Task: estimate the LDA result for ordered Cs0.75Rb0.25I in #221.
Answer: formation energy -1.97 eV atom⁻¹

Q: What does PBEsol give for rock-salt PbS (pressurized to 1 GPa)?
A: The bulk modulus B is 65 GPa.
When PbS (Fm-3m) at ambient pressure is measured, the bulk modulus is 58.6 GPa (295 K, Voigt-Reuss-Hill average of measured elastic constants).